How well do first-principles methods describe CaSn3 (Pm-3m)?

Formation energy: calculated: r2SCAN meta-GGA -0.358 eV/atom; r2SCAN+rVV10 -0.408 eV/atom; DFT (PBEsol) -0.45 eV/atom; DFT (PBE) -0.392 eV/atom; MACE-MPA-0 (machine-learned potential) -0.388 eV/atom; DFT-LDA -0.478 eV/atom | measured: -180 kJ/mol, or -0.466 eV per atom (formation enthalpy, give or take 0.044, at 298 K); -180 kJ/mol, or -0.4664 eV/atom (formation enthalpy); -179.9 kJ/mol, or -0.4662 eV/atom (formation enthalpy, powder, 298 K, experimental value quoted from Kubaschewski and Villa)
Density: calculated: r2SCAN meta-GGA 6.18 g/cm³; DFT (PBE) 6.04 g/cm³; DFT (PBEsol) 6.38 g/cm³; r2SCAN+rVV10 6.29 g/cm³; DFT-LDA 6.62 g/cm³ | measured: 6.01 g/cm³ (273 K); 5.989 g/cm³ (298 K)
Volume: calculated: r2SCAN+rVV10 26.16 Å³/atom; MACE-MPA-0 (machine-learned potential) 27.19 Å³/atom; DFT (PBE) 27.24 Å³/atom; r2SCAN meta-GGA 26.61 Å³/atom; DFT-LDA 24.85 Å³/atom; DFT (PBEsol) 25.78 Å³/atom | measured: 26.49 Å³/atom (diffraction)